Computed values

In experiments on Mo3Ge (Pm-3n), the formation enthalpy is -21 kJ/mol, or -0.0544 eV/atom. Calculations on A15 Mo3Ge in Pm-3n with BLYP yield a formation energy of -0.02 eV/atom.

Calculations on Hf₂NbCN₂ in P-3m1, #164 with DFT-LDA yield a formation energy of -1.59 eV/atom.

Calculations on NiRuAl₂ in P4/mmm, #123 with GGA-PBEsol yield a formation energy of -0.69 eV/atom.

Calculations on Al4AsP3 in P-43m with GGA-PBEsol yield a formation energy of -0.53 eV/atom.

Calculations on CoCuGa₂ in Fm-3m, #225 with PET-OMat-S (machine-learned potential) yield a formation energy of -0.10 eV/atom.

With GGA-PBEsol, we obtain for TiRu₂Al in P4/mmm, #123 a formation energy of -0.74 eV/atom.

With GGA-PBE, we obtain for TiTaIr₂ in P4/mmm, #123 (remark: doubtful: it includes the strain energy of another functional's geometry) a formation energy of -0.73 eV/atom.

Calculations on InGa₂PSb₂ in I-4m2, #119 with DFT-LDA yield a formation energy of -0.13 eV/atom.

With MACE-MPA-0 (machine-learned potential), we obtain for NbMo3N4 in P-6m2 a formation energy of -0.55 eV/atom.

Experimentally, ZrC (Fm-3m) has a formation enthalpy of -192 kJ/mol (face-centred cubic, 298 K). Calculations on rock-salt ZrC in Fm-3m with WC yield a formation energy of -0.95 eV/atom.

With GGA-PBEsol, we obtain for IrAgCu₂ in I-4m2, #119 a formation energy of 0.33 eV/atom.

Calculations on ordered Ti₀.₅Zr₀.₅N in P-6m2, #187 with GGA-PBEsol yield a formation energy of -1.80 eV/atom.

Calculations on ZrWC2 in P-6m2 with GGA-PBEsol yield a formation energy of -0.46 eV/atom.

With r²SCAN, we obtain for B2 MgAu in Pm-3m, #221 a formation energy of -0.61 eV/atom.

With GGA-PBEsol, we obtain for cadmium dolomite (MgCdC₂O₆) a formation energy of -1.79 eV/atom.

With GGA-PBE, we obtain for TiRuAl₂ in F-43m, #216 a formation energy of -0.55 eV/atom.

When HfN (Fm-3m) is measured, the formation enthalpy is -371 kJ/mol. Calculations on rocksalt hafnium nitride in Fm-3m, #225 with GGA-PBE yield a formation energy of -1.75 eV/atom.

Calculations on Mg4Ag3PdSb4 in P-43m with GGA-PBEsol yield a formation energy of -0.36 eV/atom.

Calculations on TiMo₂Pt in P4₂/mmc, #131 with PET-MAD-S 1.6 (machine-learned potential) yield a formation energy of -0.35 eV/atom.

Calculations on magnesium germanium nitride (MgGeN₂) in R-3m, #166 with GGA-PBE (remark: doubtful: it includes the strain energy of another functional's geometry) yield a formation energy of -0.47 eV/atom.

With GGA-PBEsol, we obtain for ZrTiC in R3m a formation energy of -0.67 eV/atom.

Calculations on TiGa₃ in P4/mmm, #123 with DFT-LDA (remark: doubtful: it includes the strain energy of another functional's geometry) yield a formation energy of -0.17 eV/atom.

When SiPt (Pnma) is measured, the formation enthalpy is -120 kJ/mol, or -0.62 eV/atom (298.15 K). With GGA-PBEsol, we obtain for SiPt in Pmma, #51 a formation energy of -0.31 eV/atom.

With r²SCAN, we obtain for CaGaSiH in P3m1, #156 a formation energy of -0.44 eV/atom.